DFT results

compound & space group & system & method & volume per atom [A^3/atom] & expt. \\
\hline
Y2C2N4O & C2/c & +0.5% biaxial strain in the (001) plane & MACE-MPA-0 (machine-learned potential) & 12.7 & - \\
cubic barium stannate & Pm$\bar{3}$m, no. 221 & (111) biaxial strain, ε = -2% & DFT-PBEsol & 13.6 & unstrained BaSnO3 (Pm-3m): volume 13.87 Å³/atom (diffraction) \\
TaBiBa$_{2}$O$_{6}$ & P2$_{1}$/c, no. 14 & - & MACE-MPA-0 (machine-learned potential) & 16.2 & - \\
HfZrN2 & P-6m2 & - & DFT (LDA) & 11.4 & - \\
RhRu$_{9}$ & P$\bar{6}$m2, no. 187 & - & SevenNet-0 (machine-learned potential) & 14.0 & - \\
SnGeCO & P3m1, no. 156 & - & DFT-PBEsol & 15.2 & - \\
W$_{4}$Ta & Fmmm, no. 69 & - & DFT-PBE & 16.5 & - \\
WLa$_{2}$O$_{6}$ & P2$_{1}$2$_{1}$2$_{1}$, no. 19 & +2% uniaxial deformation along [010] & DFT-r2SCAN & 15.0 & unstrained WLa2O6 (Pmn21): volume 15.04 Å³/atom (298 K, diffraction) \\
Ti$_{3}$TaSi$_{4}$ & Pmmm, no. 47 & -1.5% uniaxial deformation along [100] & PET-OMat-S (machine-learned potential) & 15.0 & - \\
W$_{2}$Zr & Fd$\bar{3}$m, no. 227 & (001) biaxial strain, ε = +1.5% & DFT-r2SCAN & 18.6 & unstrained W2Zr (Fd-3m): volume 18.51 Å³/atom (diffraction) \\
NbTaLi$_{2}$O$_{6}$ & R3, no. 146 & (0001) biaxial strain, ε = +1.5% & DFT-PBE & 11.8 & - \\
NiAs-type PtSb & P63/mmc & started as P63/mmc & DFT-PBEsol & 20.6 & volume 20.10 Å³/atom (diffraction) \\